Computed values

stibnite antimony trisulfide, ε_[001] = -0.75%, uniaxial by r2SCAN+D3(BJ) => lattice parameter a 11.46 angstrom, b 3.841 angstrom, cell length c 11.07 angstrom, crystal density 4.630 g cm⁻³, average nearest-neighbor distance 2.509 angstrom, shortest Sb–neighbor distance in the first coordination shell 2.469 angstrom; vs expt.: Sb2S3 (Pnma): a = 11.314, b = 3.837, c = 11.234 Å (X-ray diffraction, on the paper's own axes); unstrained Sb2S3 (orthorhombic, Pnma): density = 4.562 g/cm³ (298 K)
ScLaSe3 (P21/m) by r2SCAN meta-GGA => bulk modulus B 49 GPa
Ti-Ag compound Ti$_{2}$Ag (I4/mmm, tetragonal) by DFT-LDA => electronic DOS in a window of about ±0.2 eV centered on the Fermi energy 0.753 states/eV per atom, average Fermi velocity 3.112 10⁵ m/s
Nb-Ru-In compound Nb$_{3}$Ru$_{4}$In (R-3m, rhombohedral) by r2SCAN+D3(BJ)-ATM => calculated band gap E$_{g}$ 0.00 eV
tin mercury sulfide (SnHg$_{3}$S$_{4}$) (P-43m, cubic), +2% biaxial strain parallel to (001), zero out-of-plane strain by DFT (PBEsol) (remark: doubtful: the gap is so narrow that the bands may be inverted) => hole eff. mass (directional harmonic avg.) 0.979 m0
magnesium lead phosphide (MgPbP$_{2}$) (I-42d, tetragonal), ε_[001] = +2.4%, uniaxial by PBEsol+D3 => calculated minimum direct band gap 0.370 eV
tetragonal CaTiO3 (I4/mcm) by WC => calculated minimum direct band gap 2.318 eV; vs expt.: CaTiO3 (orthorhombic perovskite, Pnma): smallest direct gap = 3.5 eV (Gamma-Gamma, approximate)
BaYSe$_{2}$Cl (P4/mmm, tetragonal) by r2SCAN meta-GGA => elastic constant C$_{13}$ 14.92 GPa, elastic constant C$_{33}$ 117.6 GPa, elastic constant C$_{44}$ 14.17 GPa, VRH Poisson's ratio 0.281, polycrystalline longitudinal elastic wave velocity v$_{l}$ 4.318 km s⁻¹, polycrystalline transverse sound velocity 2.383 km s⁻¹